Calculated properties

We ran HSE06@PBE on an ordered ZnS0.5Te0.5(11-20) slab (#160) (8.1 Å film) and found that its calculated smallest direct gap is 2.751 eV.
We ran GGA-PBEsol on AuAgTi6 (#225) and found that its density of states within about 0.4 eV of the Fermi level is 1.586 states/eV per atom and its largest spin moment on one atom is 0.001 μB.
When Al2AgCuSc4 (#123) is calculated with DFT-LDA, the density of states within about 0.4 eV of the Fermi level is 0.838 states/eV per atom and the energy of mixing from Sc2CuAl and Sc2AgAl in the Fm-3m structure is -1.606 meV/atom.
We ran PBE+D3(BJ) on the (110) surface of zinc-blende GaP (F-43m) (5.8 Å film) and found that its electron affinity is 5.02 eV. In experiments on the (110) surface of GaP (F-43m), the electron affinity is 3.74 eV ((110) face, photoemission ionisation energy less the band gap).